First-principles data

ScNa3Cl6 (No. 148)
functional: r2SCAN+D3(BJ)-ATM
formation energy: -2.29 eV per atom

ordered CaS0.5Se0.5 (No. 166), +1.5% biaxial (0001) strain at constant perpendicular cell length
functional: PBEsol
energy relative to the unstrained cell: 4.029 meV/atom
mean in-plane stress, positive in tension: 1.875 GPa

BiCsS2 (No. 160)
functional: PBEsol+D3(BJ)
formation energy: -0.95 eV per atom

ZnTi2Ge3 (No. 38), ε_biax = +2% in the (100) plane
functional: r2SCAN+SOC
volume: 16.1 Å³ per atom

GaCd2CuTe4 (No. 121)
functional: r2SCAN
volume: 31.1 Å³ per atom

PdRbCsH4 (No. 118)
functional: TPSS
remark: doubtful: it includes the strain energy of another functional's geometry
energy of mixing from Cs2PdH4 and Rb2PdH4 in the P42/mnm structure: 5.085 meV/atom

ScSbF6 (C2/m)
functional: SevenNet-0 (machine-learned potential)
volume: 19.0 Å³ per atom

Nb2O5 (No. 12), ε_[100] = -0.8%, uniaxial
functional: PBEsol
energy relative to the unstrained cell: 0.119 meV/atom
uniaxial stress, positive in tension: -0.272 GPa

HfBaAs2O8 (No. 147)
functional: HSE06
calculated smallest direct gap: 6.100 eV

NaScBi2O6 (R3), +1.5% biaxial strain in the (0001) plane
functional: r2SCAN+D3(BJ)
remark: doubtful
static dielectric constant: 22.6

ordered ScAs0.25Sb0.75 (No. 65)
functional: PBEsol
bulk modulus: 77 GPa

2H-WS2 (No. 194), ε_biax = +2% in the (0001) plane
functional: rev-vdW-DF2
energy relative to the unstrained cell: 12.28 meV/atom
mean in-plane stress, positive in tension: 5.447 GPa

Y2C electride, [11-20]–[1-100] shear strain: +3%
functional: r2SCAN
remark: without LO-TO splitting
highest zone-center phonon frequency: 405 cm⁻¹

Ga3MgO (No. 221)
functional: HSE06
remark: without LO-TO splitting
highest zone-center phonon frequency: 160 cm⁻¹

AlNiCoTi (No. 47)
functional: PET-OMat-S (machine-learned potential)
remark: without LO-TO splitting
highest zone-center phonon frequency: 338 cm⁻¹

ordered Si0.25Ge0.75S2 (No. 121)
functional: r2SCAN+D3(BJ)
density: 3.183 g/cm³
mean distance to the nearest neighbour: 2.196 Å
lattice constant a: 4.870 Å
lattice constant c: 22.10 Å
mean distance from Ge to its 4 nearest neighbours: 2.234 Å
mean distance from Si to its 4 nearest neighbours: 2.147 Å

NbIrSi (F-43m)
functional: evGW0@PBEsol
calculated band gap: 0.86 eV

Zn2Cd2BeS5 (No. 44)
functional: PBEsol
mean electron effective mass: 0.18 electron masses

HfPbO3 (No. 160)
functional: LDA
calculated smallest direct gap: 2.815 eV
lab value: HfPbO3 (perovskite, Pbam): band gap = 3.4 eV (optical measurement)

Al3InSbAs3 (No. 156)
functional: PET-MAD-S 1.6 (machine-learned potential)
volume: 25.8 Å³ per atom

ZnCuLa2Si2 (No. 187)
functional: PET-OMAD-S (machine-learned potential)
shear modulus (Hill average): 45.83 GPa
Young's modulus (Hill average): 115.4 GPa
elastic constant C11: 167.3 GPa
elastic constant C12: 51.00 GPa
elastic constant C13: 53.70 GPa
elastic constant C33: 93.24 GPa

TaAs (I41md)
functional: SOGGA11
volume: 18.0 Å³ per atom

SrCa2Br6 (No. 189)
functional: vdW-DF2
remark: without LO-TO splitting
highest zone-center phonon frequency: 166 cm⁻¹

TaRbSe2 (No. 187)
functional: PBEsol
volume: 23.0 Å³ per atom

AlSr5 (No. 155)
functional: r2SCAN
calculated band gap: 0.00 eV

palmierite-type V2Sr3O8
functional: r2SCAN
volume: 14.1 Å³ per atom
lab value: volume = 14.10 Å³/atom (diffraction)

Cs3Cl2I (No. 164)
functional: HSE06
volume: 48.4 Å³ per atom

BeCu2SiS3Se (No. 8)
functional: r2SCAN
hole mass (harmonic mean over directions): 0.591 m_e

TlSbBr6 (No. 12)
functional: PET-MAD-S 1.6 (machine-learned potential)
remark: doubtful: it relaxed to a cell whose proportions differ from the given one's by over 8%
lowest optical phonon at the zone centre (negative if imaginary): 15.42 cm⁻¹

ZrTaSi4 (No. 8)
functional: HISS
calculated band gap: 0.00 eV

ZnGaInO4 (No. 160), ε_biax = -2% in the (11-20) plane
functional: PBEsol
volume: 11.4 Å³ per atom

SnIrCa (No. 129)
functional: HSE06
remark: without LO-TO splitting
highest zone-center phonon frequency: 208 cm⁻¹